r²SCAN run on LiMnPdAs [No. 67] finished: mass density = 7.02 g/cc, E_coh = 3.41 eV atom⁻¹, density of states at the Fermi level = 0.05 per eV per atom
GGA-PBEsol run on YMn2Ge2 [I4/mmm] finished: magnetization M = 0.00 μB/atom
HSE06 run on Cu₂CdTiTe₄ [No. 111] finished: computed direct gap Eg^dir = 2.05 eV
r2SCAN+U run on Tl3FeCl5 [I4/mcm] finished: cell volume per atom = 28.7 Å^3/atom [observed: volume 28.89 Å³/atom (diffraction)]
HSE06 run on SrGa₂Te₄ [No. 66] finished: computed direct gap Eg^dir = 1.23 eV [observed: SrGa2Te4 (I4/mcm): band gap 0.93 eV (powder, 295 K, diffuse reflectance)]
r2SCAN+U run on FeThRuO6 [P21/m] finished: cell volume per atom = 12.8 Å^3/atom
r²SCAN run on Fe₂Co₂RhIr₃ [No. 99] finished: cell volume per atom = 12.8 Å^3/atom
r2SCAN+rVV10 run on OsCl₄ (osmium(IV) chloride) [No. 65] finished: magnetization M = 0.00 μB/atom
r2SCAN+rVV10 run on Sc₂CICl [No. 156] finished: cell volume per atom = 20.6 Å^3/atom
r2SCAN+U run on MnSiO₃ (manganese(II) metasilicate) [No. 148] finished: mass density = 4.57 g/cc, signed distance to the hull of all other phases (positive above) = 108 meV/atom [observed: MnSiO3 (rhodonite, triclinic, P-1): density 3.72 g/cm³]
HSE06 run on SrMnF₆ [No. 166] finished: redshift of the HSE06 gap Eg upon FM alignment of the moments = 0.09 eV, FM-state bandgap (HSE06) = 5.18 eV
r²SCAN run on ScNi [Cmcm] finished: magnetization M = 0.00 μB/atom